Formula & Space group & System & lab value & Method & Theoretical E$_g$ [eV] \\
\hline
2H-SnS2 & P-3m1 & sheet, 1 layer & SnS2 (P-3m1): band gap = 2.27 eV (monolayer) & PBE0@PBE & 3.09 \\
LaPt$_2$GeSi & - & (010)-oriented film, film thickness ca. 11 Å, Miller indices {100} in the underlying tetragonal lattice, Sc substitution at the outermost La positions & - & r²SCAN+SOC & 0.00 \\
cubic RuRhGa$_2$ & Fm$\bar{3}$m & (110) facet, d$_{slab}$ = 8.5 Å & - & GGA-PBEsol & 0.00 \\
pyrite-type HAlO$_2$ & - & (001) facet, d$_{slab}$ = 11.9 Å & - & HSE06@PBE & 6.03 \\
orthorhombic Sb$_4$Se$_3$S$_3$ & Pmn2$_1$ & two-dimensional crystal, 1 monolayer & Sb4Se3S3 (alloy, Pnma): band gap = 1.33 eV (nanostructure, optical absorption) & PBE+D3(BJ) & 0.99 \\
tetragonal CdZnTe$_2$ & P$\bar{4}$m2 & - & - & HSE06 & 1.83 \\
monoclinic WMoTe$_4$ & Cm & two-dimensional crystal, 3-layer & - & BLYP & 0.86 \\
orthorhombic Sn$_2$SSe & Pmn2$_1$ & (100) facet, d$_{slab}$ = 6.2 Å & - & GGA-PBE & 0.81 \\